DFT results

PtCuBe (space group Cmcm)
functional: r²SCAN
magnetic moment per atom: 0.00 μB per atom

AgBiSeS (space group Cc)
functional: r2SCAN+D4
magnetic moment per atom: 0.00 μB per atom

GeTe (space group I4mm), start: r²SCAN
functional: derived from G0W0@r2SCAN
theoretical abs(Eg(G0W0) − 0.8 eV): 0.27 eV

Pd3Si (space group R-3c)
functional: r²SCAN
cell volume per atom: 14.4 Å³ per atom

β′-AgZn (space group Pm-3m)
functional: PBEsol with the coupling to phonons
γ: 1.56 mJ/(mol K²)

Li2BAsO4 (space group Cc)
functional: PBE0
Eg^PBE0: 6.42 eV

Zr4TcOs3 (space group Im-3m)
functional: anisotropic Eliashberg theory in r2SCAN
anisotropic Eliashberg Tc (r2SCAN): 0.0 K

RbNa2Bi (space group Pmmn)
functional: r2SCAN+rVV10
D_calc: 3.80 g/cm^3
decomposition energy ΔEd (compound minus competing phases): 15 meV per atom
cohesive energy (E_coh): 1.90 eV/atom

Hg4ZrCl6 (space group P-31m)
functional: r2SCAN+rVV10
D_calc: 6.92 g/cm^3
decomposition energy ΔEd (compound minus competing phases): 103 meV per atom
cohesive energy (E_coh): 2.68 eV/atom
total density of states (TDOS) at EF: 0.13 per eV per atom

Sr2PbSe3 (space group Immm)
functional: r2SCAN+rVV10
D_calc: 5.71 g/cm^3
decomposition energy ΔEd (compound minus competing phases): 8 meV per atom
cohesive energy (E_coh): 4.33 eV/atom

NaCo2AuO4 (space group P-6m2)
functional: Slack's formula on r2SCAN+U's elastic constants
κL (Slack, 300 K): 10.2 W/m·K

CuHgSI (space group Pna21)
functional: r²SCAN
formation enthalpy: -0.29 eV/atom

SmSF (space group P4/nmm)
functional: r²SCAN
cell volume per atom: 17.3 Å³ per atom
measured: volume = 17.29 Å³/atom (diffraction)

KNaSn2O3 (space group Cm)
functional: GGA-PBEsol
cell volume per atom: 19.9 Å³ per atom

CaNb2O6 (space group C2/m)
functional: GGA-PBE
magnetic moment per atom: 0.00 μB per atom

K2HfO3 (space group P63/mcm)
functional: r2SCAN+rVV10
D_calc: 5.33 g/cm^3
decomposition energy ΔEd (compound minus competing phases): 100 meV per atom
cohesive energy (E_coh): 5.52 eV/atom